Simulation summary

ordered In$_{0.2}$Ga$_{0.8}$P$_{0.4}$As$_{0.6}$ (space group No. 160), +1.2% isotropic strain within the (0001) plane by DFT-HSE06 → average volume per atom 23.4 Å³/atom
K2NiF4-type Rb$_2$MgF$_4$ (space group No. 139), +1% uniaxial deformation along [100] by DFT-PBEsol → average volume per atom 16.2 Å³/atom
magnesium oxide (space group No. 166) by PET-MAD-S 1.6 (machine-learned potential) → average volume per atom 9.4 Å³/atom [measured: MgO (Fm-3m): volume = 9.35 Å³/atom (300 K, diffraction)]
Pb6CdS7 (space group I4/mmm) by r²SCAN+rVV10 → average volume per atom 25.5 Å³/atom
Cd2ZnS2Te (space group P3m1) by PET-OMAD-S (machine-learned potential) → average volume per atom 25.7 Å³/atom
BiSbTe$_3$ (space group No. 10), under 1 GPa pressure by SCAN+rVV10 → average volume per atom 32.3 Å³/atom
alpha-LiFeO2-type lithium indium oxide by SCAN+rVV10 → average volume per atom 10.7 Å³/atom
ordered Sn$_{0.125}$Ge$_{0.125}$Si$_{0.75}$ (space group No. 6) by DFT (LDA) → average volume per atom 21.2 Å³/atom
ordered In$_{0.8}$Al$_{0.2}$Sb$_{0.4}$P$_{0.6}$ (space group No. 8) by DFT-PBEsol → average volume per atom 27.6 Å³/atom
LaIr$_2$B$_2$N (space group No. 139) by DFT-PBEsol → average volume per atom 12.6 Å³/atom
WMoRu5Rh (space group Amm2) by DFT-r2SCAN → average volume per atom 14.0 Å³/atom
Hf$_6$CNO (space group No. 149), -3% uniaxial deformation along [1$\bar{1}$00] by DFT-PBEsol → average volume per atom 15.0 Å³/atom
LaCuSi (space group P-6m2) by DFT (LDA) → average volume per atom 20.2 Å³/atom [measured: LaCuSi (P63/mmc): volume = 21.41 Å³/atom (diffraction)]
In$_4$NAs$_3$ (space group No. 25) by vdW-DF-cx → average volume per atom 25.2 Å³/atom
K2NaLiCu4Se4 (space group C2/m) by DFT-PBEsol → average volume per atom 20.6 Å³/atom
Sn5GeSi4C2 (space group Cm), +2% biaxial strain in the (001) plane by HSEsol → average volume per atom 21.8 Å³/atom